Computed values

Ba2GeTe4 [P21/m] by HSE06 => volume 39 Å^3/atom
Ti4SnGeAs2Te4 [I-42m] by rVV10 => volume 21 Å^3/atom
MgIn2SiN4 [I-42m] by PBEsol => volume 13 Å^3/atom
SnPb2Si [R3m] by HISS => volume 33 Å^3/atom
CaCd2Sb2 [P-3m1], at p = 8 GPa by vdW-DF-cx => volume 25 Å^3/atom [expt.: CaCd2Sb2 (P-3m1) at ambient pressure: volume 28.44 Å³/atom (diffraction)]
MgSn3S2Se2 [R3m] by HSEsol => volume 24 Å^3/atom
Pb3Si5 [I-42m] by HSE06 => volume 27 Å^3/atom
Li2Ta2SeS3 [P3m1] by PET-OMat-S (machine-learned potential) => volume 16 Å^3/atom
LuNi2Si2 [I4/mmm], +2% [100] uniaxial strain by r²SCAN+rVV10 => volume 14 Å^3/atom
LaPt2Al2 [P4/mmm] by r²SCAN => volume 20 Å^3/atom
ZrPtPdIn [F-43m] by HSE06 => volume 18 Å^3/atom
L12 Fe3Ga by HSE03 => volume 13 Å^3/atom [expt.: volume 12.45 Å³/atom (diffraction)]
Hg2Zn4S3Se3 [P3m1], -1% [0001] uniaxial strain by LDA => volume 22 Å^3/atom
InAl4SbAs4 [R3m], (11-20) plane strained biaxially by -1% by r²SCAN => volume 25 Å^3/atom
Cd4ZnS5 [I-4m2] by SevenNet-0 (machine-learned potential) => volume 25 Å^3/atom
Nb3Ti3Ge2Si [P-62m] by PET-OMat-S (machine-learned potential) => volume 16 Å^3/atom